First-principles data

BiSbTe3, two-dimensional (2D) nanosheet, biaxially strained in plane by +1.5% by PBE+D3(BJ) => directional harmonic mean hole mass ⟨1/mh*⟩⁻¹ 0.641 m0
ZrCoBi (F-43m) by r2SCAN => directional harmonic mean hole mass ⟨1/mh*⟩⁻¹ 1.175 m0
ordered PbS0.5Se0.5 (P4/nmm) by rVV10 => directional harmonic mean hole mass ⟨1/mh*⟩⁻¹ 0.141 m0
NbCl2Br2 (Cm) by optB88-vdW (remark: doubtful) => directional harmonic mean hole mass ⟨1/mh*⟩⁻¹ 7.833 m0
CHfSiO6 (P1), +3% biaxial strain in the (100) plane, other dimensions held by PBEsol (remark: doubtful) => directional harmonic mean hole mass ⟨1/mh*⟩⁻¹ 2.498 m0
YScAlInN4 (Cm), +1.2% uniaxial strain along [001] by rSCAN => directional harmonic mean hole mass ⟨1/mh*⟩⁻¹ 0.712 m0
wurtzite ZnS, +1.5% biaxial (10-10) strain at constant perpendicular cell length by PBEsol+D3 => directional harmonic mean hole mass ⟨1/mh*⟩⁻¹ 0.452 m0, strain energy 4.854 meV per atom, mean in-plane stress (negative in compression) 2.867 GPa [observed: unstrained ZnS (P63mc): hole mass = 1.4 m_e (along c, top)]
SnSi2O6 (C2) by PBE (remark: doubtful) => directional harmonic mean hole mass ⟨1/mh*⟩⁻¹ 3.143 m0